K$_{6}$InTe$_{4}$Cl in P6$_{3}$mc, T = 300 K
functional: r2SCAN+rVV10
50% thermal conductivity accumulation frequency: 21 cm^-1
90% thermal conductivity accumulation frequency: 80 cm^-1

Ba$_{4}$MgSi$_{2}$N$_{6}$ in Fddd, T = 600 K
functional: r2SCAN
phonon thermal conductivity: 1.7 W/(m·K)
monoisotopic lattice thermal conductivity: 1.7 W/(m·K)
lattice contribution to the thermal conductivity with 100 nm grains: 1.6 W/(m·K)
thermal diffusivity due to phonons: 0.78 mm²/s
C$_{V}$: 2.17 MJ/(m³ K)
anharmonic phonon line width in % of frequency (heat-capacity-weighted average): 5.3

BiI3-type FeCl$_{3}$
functional: r2SCAN+U+rVV10
√⟨u²⟩ per Cartesian component for Fe at 0 K: 0.049 angstrom
√⟨u²⟩ per Cartesian component for Cl at 0 K: 0.058 angstrom

Mg2MnIn3S8 in C2/m
functional: HSE06
ε$_{∞}$: 6.53
refr. index: 2.56
birefringence Δn: 0.178
R (below E$_{g}$): 0.191
α$_{e}$: 47.2 Å³ per formula unit

ordered Ba$_{0.5}$Ca$_{0.5}$Te$_{2}$ in P4/nbm
functional: r2SCAN+rVV10
max. phonon frequency: 205 cm^-1
maximum longitudinal phonon frequency at the Gamma point: 205 cm^-1
mean vibrational frequency: 99 cm^-1
Debye characteristic temperature from the first moment of the phonon spectrum: 190 K
largest gap in the phonon spectrum: 10 cm^-1
energy of zero-point lattice vibrations: 18.5 meV per atom

Sb$_{2}$O$_{2}$(CO$_{3}$) in Cm
functional: r2SCAN+rVV10
remark: without LO-TO splitting
top zone-centre optical mode: 1500 cm^-1

monazite-type YPO$_{4}$, T = 300 K
functional: r2SCAN
phonon thermal conductivity along the a axis: 3.9 W/(m·K)
lattice thermal conductivity along the b axis: 3.8 W/(m·K)
LTC along the c-axis: 3.7 W/(m·K)
observed: YPO4 (I41/amd): thermal conductivity = 12.02 W/(m K) (polycrystal, 98% dense, 293 K, from thermal diffusivity and specific heat)

CuMg$_{30}$AlO$_{32}$ in P4/mmm, T = 300 K
functional: r2SCAN
phonon thermal conductivity: 21 W/(m·K)
monoisotopic lattice thermal conductivity: 22 W/(m·K)
lattice contribution to the thermal conductivity with 100 nm grains: 11 W/(m·K)
thermal diffusivity due to phonons: 6.4 mm²/s
C$_{V}$: 3.30 MJ/(m³ K)
anharmonic phonon line width in % of frequency (heat-capacity-weighted average): 0.93

Mg$_{3}$VO$_{4}$ in Cmmm
functional: HSE06
ε$_{∞}$: 3.46
refr. index: 1.86
birefringence Δn: 0.082
R (below E$_{g}$): 0.090
α$_{e}$: 8.18 Å³ per formula unit

Sr$_{3}$MoN$_{4}$ in C2/c
functional: r2SCAN
vibrational frequency with the highest IR intensity: 707 cm^-1
intensity of the strongest IR band: 1207 km/mol
summed IR intensity ΣI_IR: 7386 km/mol
highest longitudinal-optic (LO) polar mode frequency: 871 cm^-1

HgIn$_{4}$As$_{4}$Se in R3m
functional: r2SCAN + SOC
remark: The undoped crystal's own electrons and holes change the coefficient by 10 μV/K or more up to 10¹⁹ per cm³ at 300 K, up to 10¹⁹ at 600 K and up to 10²⁰ at 900 K, and the second set's often at heavier doping and lower temperature too. Those values, of which some even have their sign reversed, hang on the gap, and on giving electrons and holes the same relaxation time. r2SCAN usually makes a gap too narrow. HSE06 gives these bands a gap of 0.21 eV
intrinsic σ/τ at 300 K: 0.36 ×10¹⁸ per Ω m s
intrinsic σ/τ at 600 K: 1.1 ×10¹⁸ per Ω m s
intrinsic σ/τ at 900 K: 2.0 ×10¹⁸ per Ω m s

BaSbAsO$_{6}$ in P312
functional: r2SCAN
remark: signs depend on the cell's orientation
22 component of the linear electro-optic tensor r: -0.56 pm/V
41 component of the linear electro-optic tensor r: 0.01 pm/V

Co3MnSe4 in P-43m, at 600 K
functional: r2SCAN
phonon thermal conductivity: 3.3 W/(m·K)
monoisotopic lattice thermal conductivity: 3.3 W/(m·K)
lattice contribution to the thermal conductivity with 100 nm grains: 2.1 W/(m·K)
thermal diffusivity due to phonons: 1.7 mm²/s
C$_{V}$: 1.90 MJ/(m³ K)
anharmonic phonon line width in % of frequency (heat-capacity-weighted average): 2.1

Mg$_{2}$PtAg in Fm$\bar{3}$m
functional: PBEsol + SOC
ω$_{p}$: 7.3 eV
r.m.s. band velocity at the Fermi level: 1.02 ×10⁶ m/s
electron–phonon coupling-weighted log-average phonon energy ħω_log: 9.9 meV
Allen–Dynes root-mean-square phonon frequency ω$_{2}$: 16 meV
electron-phonon coupling constant λ times mean square phonon energy: 67 meV²
energy below which phonons contribute 50% of the EPC constant λ: 9.4 meV

Y$_{4}$OsBr$_{4}$ in C2/c
functional: r2SCAN+rVV10
√⟨u²⟩ per Cartesian component for Y at 0 K: 0.039 angstrom
√⟨u²⟩ per Cartesian component for Os at 0 K: 0.029 angstrom
√⟨u²⟩ per Cartesian component for Br at 0 K: 0.048 angstrom

Bi$_{3}$SnO$_{7}$ in C222$_{1}$
functional: r2SCAN
remark: has imaginary modes
wavenumber of the most imaginary phonon mode: -226 cm^-1